Ba2GdInTe5 (Cmc21, #36) was studied in B3LYP, where its computed least direct gap equals 1.83 eV.

Measurements on WTe2 (6-layer polytype, Pmn21) find a band gap of 0.03 eV (film, doped, 2 layers, 10 K, ARPES). orthorhombic WTe2 was studied in HSE06, where its computed band gap equals 0.00 eV.

Within LC-ωPBE, trirutile NiTa2O6 (at the r2SCAN+U geometry) is found to have a computed least direct gap of 9.95 eV.

In the lab, Cs (Im-3m) shows a C44 of 1.48 GPa (bcc, single crystal, 78 K). Cs (Im-3m, #229) was studied in r2SCAN+D3, where its elastic constant C33 equals 2.3 GPa, its elastic constant C44 equals 1.3 GPa and its elastic constant C66 equals 1.3 GPa.

Experimentally, ZrO2 (P21/c) has a bulk modulus of 210 GPa (ZrO2 type, 7-coordinated). monoclinic ZrO2 (P21/c) was studied in r2SCAN, Reuss's bound, as under hydrostatic pressure, where its bulk modulus equals 176 GPa.

Within r2SCAN+D4, vacancy-ordered double perovskite Cs2SnI6 (remark: the highest of several) is found to have a LO phonon at Γ of 175 cm⁻¹.

When Pb4Ga4GeS12 (P-421c) is measured, a = 12.673, c = 6.128 Å. Within revPBE, Pb4Ga4GeS12 (P-421c) is found to have a lattice constant a of 13.162 Å and a lattice constant c of 6.494 Å.

K3Cr2P3S12 (P21/c) was studied in r2SCANh, where its computed least direct gap equals 2.98 eV.

As measured, Ba (Im-3m) has a shear modulus of 5 GPa, a Young's modulus of 12.4 GPa (bcc), a Poisson's ratio of 0.28 (A2, 298 K), a C11 of 12.6 GPa (single crystal) and a C12 of 8 GPa (single crystal). bcc Ba was studied in r2SCAN+D4, where its isotropic shear modulus equals 6.05 GPa, its isotropic Young's modulus equals 14.7 GPa, its isotropic Poisson's ratio equals 0.214, its elastic constant C11 equals 12.9 GPa, its elastic constant C12 equals 6.4 GPa and its elastic constant C13 equals 6.4 GPa.

Experimentally, LiFePO4 (Pnma) has a refractive index of 1.702 (triphylite, at 589 nm, greatest principal value) and a size of the birefringence of 0.007 (triphylite, at 589 nm). Within HSE06+D3, olivine LiFePO4 (remark: D3 may have made this false; of the electrons alone, at long wavelengths) is found to have a refractive index of 1.71 and a birefringence of 0.00988.

Experiment gives LiMnPO4 (Pnma) a refractive index of 1.673 (lithiophilite, at 589 nm, middle principal value) and a size of the birefringence of 0.01 (lithiophilite, single crystal, at 589 nm). Within revPBE+D3, lithiophilite (LiMnPO4) (remark: D3 may have made this false; of the electrons alone, at long wavelengths) is found to have a refractive index of 1.81 and a birefringence of 0.0470.

Within PBE0, Ba3MgNb2O9 (P-3m1) (remark: of the electrons alone, at long wavelengths) is found to have a refractive index of 2.06 and a birefringence of 0.0294.